DFT results

Within PET-OMat-S (machine-learned potential), WZr₄TiN₆ (space group #99) is found to have a V/N of 11.5 A^3/atom.
Within r2SCAN, WAlO₄ (space group #65) is found to have a V/N of 9.9 A^3/atom. Measurements on WAlO4 (C2/m) find a volume of 9.78 Å³/atom (diffraction).
RbPtO₆I (space group #149) (+1.6% (112̄0) biaxial strain) was studied in PBEsol, where its V/N equals 16.9 A^3/atom.
Within r2SCAN, Ba₂Mg₂Al₅Ga (space group #21) is found to have a V/N of 25.0 A^3/atom.
Rb₂NiO₂ (space group #139) was studied in r2SCAN50, where its V/N equals 22.3 A^3/atom. In the lab, it shows a volume of 22.82 Å³/atom (diffraction).
tetragonal BaTiO₃ (space group #99) was studied in SOGGA, where its V/N equals 12.5 A^3/atom. Measurements on it find a volume of 12.81 Å³/atom (298 K, diffraction).
Within r2SCAN, W₂V₄C₅Si (space group #156) is found to have a V/N of 10.3 A^3/atom.
V₆IrAl (space group #200) was studied in PBEsol, where its V/N equals 13.3 A^3/atom.
K2SICl3Br2 (space group Fmm2) was studied in LDA, where its V/N equals 27.0 A^3/atom.
Within r2SCAN, Ca₃YLu₂Ni₆ (space group #65) is found to have a V/N of 19.0 A^3/atom.
Within BLYP+U, NaGdSe₂ (space group #166) is found to have a V/N of 28.1 A^3/atom.
Within HISS, Ti₃AuN (space group #221) (+1% (001) biaxial strain) is found to have a V/N of 13.8 A^3/atom.
CuHg₂InSe₄ (space group #82) was studied in BEEF-vdW, where its V/N equals 28.9 A^3/atom.
AgInGeSe₄ (space group #82) ([001] axis strained uniaxially by +0.5%) was studied in r2SCAN, where its V/N equals 26.7 A^3/atom.
Within SG4, GaAl₄N₂P₃ (space group #119) (+0.8% (001) biaxial strain) is found to have a V/N of 15.6 A^3/atom.
Within SevenNet-0 (machine-learned potential), Cd3ZnSeTe3 (space group R3m) (-0.75% biaxial strain in the (10-10) plane) is found to have a V/N of 32.8 A^3/atom.
FrLiCdTeSe (space group #20) was studied in r2SCAN+SOC, where its V/N equals 32.6 A^3/atom.
Cd₃HgSe₂STe (space group #8) was studied in LDA, where its V/N equals 27.5 A^3/atom.
Within PBEsol, K₂PbHfTe₄ (space group #10) (at p = 2 GPa) is found to have a V/N of 32.1 A^3/atom.
SiO₂ (space group #5) ([100] axis strained uniaxially by -1.5%) was studied in non-SCC DFTB (tight binding), where its V/N equals 16.1 A^3/atom. In experiments on unstrained SiO2 (P3121), the volume is 12.62 Å³/atom (diffraction).
Within HSE06, InAlPSb (space group #26) is found to have a V/N of 27.2 A^3/atom.
Within r2SCAN+rVV10, SnSTe (space group C2/m) is found to have a V/N of 28.7 A^3/atom.
YScAl₂N₄ (space group #12) (-1.2% (010) biaxial strain) was studied in PBEsol, where its V/N equals 10.4 A^3/atom.
Within WC, GaAl₃P₃As (space group #25) is found to have a V/N of 21.1 A^3/atom.